According to TM, AgAlGeS$_{4}$ in I-4, tetragonal has a harmonic mean of the directional hole effective masses of 1.205 m₀.
At the SevenNet-l3i5 (machine-learned potential) level, NiRu2 in P-3m1 shows an elastic tensor component C$_{44}$ of 75.03 GPa, a Hill-averaged Poisson ratio of 0.317, an isotropic aggregate V$_{P}$ of 5.562 km s⁻¹, a v$_{t}$ (polycrystal) of 2.880 km s⁻¹ and an elastic-constant Debye temperature T$_{D}$ of 403.9 K.
According to rev-vdW-DF2, TaMoW$_{3}$ in I4mm, tetragonal (remark: doubtful: it includes the strain energy of another functional's geometry) has a formation energy per atom of -0.08 eV/atom.
According to SCAN, ScInS$_{2}$ in R3m, rhombohedral has a computed band gap of 0.56 eV.
At the r²SCAN+rVV10 level, GeCdSn2SbAs3 in Cm (remark: doubtful: it includes the strain energy of another functional's geometry) shows a formation energy per atom of 0.03 eV/atom.
According to RS-DDH, Ca5SeS3Te in Cm has a computed band gap of 3.32 eV.
At the TM level, YAu$_{2}$In in I4/mmm, tetragonal shows an average volume per atom of 20.5 Å³ per atom. In experiments on YAu2In (Fm-3m), the volume is 20.58 Å³/atom (diffraction).
At the rSCAN level, tetragonal YC2 in I4/mmm (+2% biaxial strain in the (001) plane, other dimensions held) shows an electronic density of states near the Fermi level (within about 0.2 eV) of 0.250 states/eV per atom, a mean Fermi velocity ⟨v$_{F}$⟩ of 9.469 10⁵ m/s, a strain energy per atom of 8.475 meV/atom and an average of the two in-plane principal stresses (tension taken as positive) of 4.796 GPa.